Simulation summary

[HSE03] K2NaGaI4 (P2/m): theoretical smallest valence-to-conduction band gap at the same k-point = 3.705 eV
[DFT-r2SCAN] ordered MgSe0.5S0.5 (P3m1), 4 + 4 superlattice: volume = 24 Å³/atom
[DFT-PBEsol] half-Heusler TiPtGe (F-43m), -1.5% biaxial strain in the (110) plane: E_strain = 7.658 meV atom⁻¹, ⟨σ_∥⟩ (tension positive) = -4.567 GPa
[DFT-PBEsol] Nb4N5 (I4/m), -0.8% biaxial strain in the (001) plane (remark: without LO-TO splitting): ω_max(Γ) = 689 cm-1
[DFT (LDA)] SbSeO (I4/mmm) (remark: without LO-TO splitting): ω_max(Γ) = 396 cm-1
[DFT-HSE06] TaPtAl (I4mm): volume = 15 Å³/atom
[DFT-r2SCAN] YScIn (P4/nmm): formation energy from the elements = -0.5 eV per atom
[PET-OMAD-S (machine-learned potential)] HfSn2PtS8 (C2/m), -1.5% biaxial strain in the (100) plane (remark: without LO-TO splitting): ω_max(Γ) = 329 cm-1
[HSE03] K3ZnF6 (P-1), +1.5% biaxial strain in the (001) plane (remark: doubtful: a missing or small moment may come from starting with too little spin, or none): theoretical E_g = 0.0 eV
[r2SCAN+D3(BJ)] As5P3 (P3m1), +3% uniaxial strain along [11-20]: density of states within about 0.2 eV of the Fermi energy = 0.126 states/eV per atom, E_strain = 7.461 meV atom⁻¹, uniaxial stress σ (positive in tension) = 3.299 GPa
[PBEsol+DMFT] W2RuPt (P4/mmm): largest long-lived d-shell local moment in the paramagnetic state = 0.057 μ_B, largest instantaneous d-shell magnetic moment = 1.512 μ_B, QP mass enhancement = 1.044
[DFT-r2SCAN] ordered In0.4Ga0.2Al0.4P (I-4m2): hole effective mass (harmonic mean over directions) = 0.278 mₑ
[MACE-MPA-0 (machine-learned potential)] NbRh (Pm-3m): volume = 17 Å³/atom; vs observed: NbRh (P4/mmm): volume = 15.38 Å³/atom (diffraction)
[WC] SrO (P63/mmc): theoretical E_g = 2.5 eV; vs observed: SrO (Fm-3m): band gap = 5.8 eV
[DFT-HSE06] Pb2CaBiBr2Cl (P4/mmm): C33 = 65.32 GPa, C44 = 9.16 GPa, Hill-averaged Poisson ratio = 0.316, aggregate compressional wave velocity V_P = 2.903 km/s, aggregate shear-wave velocity V_S = 1.505 km/s, Debye temperature from elastic constants = 152.9 K
[DFT-PBEsol] Ga2AsSb (P3m1), at 2 GPa: minimum optical phonon frequency ω_min at the Γ point (imaginary modes negative) = 33.91 cm-1